## NiPdTi$_{2}$ in Pmmn
r²SCAN results
site magnetic moment (max.): 0.26 Bohr magnetons
magnetization: 0.13 T
absolute DOS spin polarization at E$_{F}$: 5 %
energy of the lowest non-ferromagnetic order relative to the ferromagnetic state: 0.0 meV per magnetic atom

## Fe2Al in P-3m1
r²SCAN results
site magnetic moment (max.): 2.55 Bohr magnetons
magnetization: 1.51 T
absolute DOS spin polarization at E$_{F}$: 16 %
energy of the lowest non-ferromagnetic order relative to the ferromagnetic state: 111 meV per magnetic atom

## H$_{3}$MnO$_{3}$ in Cc
r2SCAN+U+rVV10 results
site magnetic moment (max.): 3.40 Bohr magnetons
magnetization: 0.90 T
energy of the lowest non-ferromagnetic order relative to the ferromagnetic state: 8 meV per magnetic atom

## Cu$_{2}$Pd$_{5}$Pt in P4/nmm
r²SCAN results
remark: the magnetic order is undecided
site magnetic moment (max.): 0.19 Bohr magnetons
magnetization: 0.11 T
absolute DOS spin polarization at E$_{F}$: 39 %
energy of the lowest non-ferromagnetic order relative to the ferromagnetic state: 0.7 meV per magnetic atom

## BaFeO$_{3}$ in P6$_{3}$mc
r2SCAN+U results
site magnetic moment (max.): 3.78 Bohr magnetons
magnetization: 0.00 T
energy of the lowest non-ferromagnetic order relative to the ferromagnetic state: -21 meV per magnetic atom
lab value: BaFeO3 (cubic perovskite, Pm-3m): saturation moment per atom = 0.7 μB (powder, in a saturating field, magnetisation)

## Co$_{2}$Na$_{7}$O$_{6}$Rb in C2/m
r²SCAN results
site magnetic moment (max.): 2.31 Bohr magnetons
magnetization: 0.00 T
energy of the lowest non-ferromagnetic order relative to the ferromagnetic state: -13 meV per magnetic atom

## CsF$_{3}$Ni in Pm-3m
r2SCAN+U results
site magnetic moment (max.): 1.77 Bohr magnetons
magnetization: 0.00 T
energy of the lowest non-ferromagnetic order relative to the ferromagnetic state: -49.9 meV per magnetic atom
lab value: CsF3Ni (P63/mmc): ordered moment = 2.26 μB (for Ni, neutron diffraction); CsF3Ni (phase not stated): saturation moment per atom = 0.12 μB (4.2 K, not the form ordering near 2.7 K)

## Rh$_{2}$VZn in Fm-3m
GGA-PBE results
site magnetic moment (max.): 0.54 Bohr magnetons
magnetization: 0.16 T
absolute DOS spin polarization at E$_{F}$: 58 %
energy of the lowest non-ferromagnetic order relative to the ferromagnetic state: 9 meV per magnetic atom

## Ba$_{3}$Fe$_{2}$MnO$_{9}$ in P6$_{3}$mc
r²SCAN results
site magnetic moment (max.): 3.72 Bohr magnetons
magnetization: 0.31 T
energy of the lowest non-ferromagnetic order relative to the ferromagnetic state: -27 meV per magnetic atom

## CuFHO in Pc
r²SCAN results
site magnetic moment (max.): 0.68 Bohr magnetons
magnetization: 0.00 T
energy of the lowest non-ferromagnetic order relative to the ferromagnetic state: -31.5 meV per magnetic atom

## Cl$_{3}$LiV in P6$_{3}$22
PBE+U results
site magnetic moment (max.): 2.45 Bohr magnetons
magnetization: 0.00 T
energy of the lowest non-ferromagnetic order relative to the ferromagnetic state: -105 meV per magnetic atom

## AcO$_{3}$Ti in R-3c
r²SCAN results
remark: the magnetic order is undecided
site magnetic moment (max.): 0.65 Bohr magnetons
magnetization: 0.18 T
absolute DOS spin polarization at E$_{F}$: 95 %
energy of the lowest non-ferromagnetic order relative to the ferromagnetic state: 2 meV per magnetic atom